{"formula": "CoGeIr2", "sg": "I4/mmm", "case": "double counting: fixed, kelvin: 600", "xc": "PBEsol+DMFT at 600 K with a fixed double counting", "share of the density of states projected onto magnetic ions at the poorer gap edge in dynamical mean-field theory (0 if there is no gap or a wide band sets it) [%]": 0.0, "mean persistent Co moment (DMFT) [μ_B]": 1.1}
{"formula": "cubic perovskite caesium germanium iodide", "xc": "r2SCAN+rVV10", "ΔEf [eV/atom]": -0.92}
{"formula": "barium metaniobate (BaNb2O6)", "sg": "Pbam", "xc": "HSE06", "computed minimum direct band gap [eV]": 4.63, "experiment": "BaNb2O6 (C2221): band gap 3.77 eV (powder, diffuse reflectance)"}
{"formula": "Hf2SnN4", "sg": "Fd-3m", "xc": "r2SCAN+rVV10", "atomic volume [A^3/atom]": 13.2}
{"formula": "Cs2I6Th", "sg": "Fm-3m", "xc": "r2SCAN+rVV10", "net magnetization [Bohr magnetons per atom]": 0.00}
{"formula": "Cs2PbSn", "sg": "Pmmn", "xc": "mBJ", "computed TB-mBJ bandgap [eV]": 1.50}
{"formula": "CsTe2Y", "sg": "P6_3/mmc", "xc": "DD-r2SCANH with spin-orbit coupling", "minimum direct energy gap less the fundamental gap with the dielectric-dependent hybrid DD-r²SCANH [eV]": 0.80}
{"formula": "K2PdSe2", "sg": "Immm", "xc": "r2SCAN", "atomic volume [A^3/atom]": 27.1}
{"formula": "Lu4N2Se3", "sg": "C2/m", "xc": "HSE06", "computed bandgap [eV]": 2.30}
{"formula": "LaMoO6SrTi", "sg": "P2_1", "xc": "r2SCAN", "largest site-resolved magnetic moment [μ_B]": 1.42, "saturation magnetic polarisation Js [T]": 0.00, "energy by which FM order is favored over the best competing order [meV per magnetic atom]": -84.3}
{"formula": "Ti3O4F4", "sg": "C2", "xc": "r2SCAN+rVV10", "K0 [GPa]": 85}
{"formula": "B11 TiAu", "sg": "P4/nmm", "xc": "PBE", "net magnetization [Bohr magnetons per atom]": 0.00}
{"formula": "Li4MnN4Os", "sg": "P-4m2", "xc": "a learned potential, which relaxed it where DFT didn't", "MLIP equilibrium volume V0 [A^3/atom]": 10.70, "formation energy ΔEf predicted by a machine-learned interatomic potential (MLIP) for its own relaxed structure [eV/atom]": -0.223, "distance to the convex hull for the structure optimised solely with a machine-learnt potential [meV atom⁻¹]": 210}
{"formula": "AgF10LiTe2", "sg": "C2", "xc": "r2SCAN", "clamped-ion permittivity ε∞ computed with the r2SCAN functional": 2.38}
{"formula": "nickel monoboride (NiB)", "sg": "I4_1/amd", "xc": "PBE", "K0 [GPa]": 259}
{"formula": "barium monoferrite (BaFe2S4)", "xc": "r2SCAN", "crystal density [g/cm^3]": 3.90, "E_compound − E_competing phases [meV atom⁻¹]": 9, "E_coh [eV/atom]": 4.48}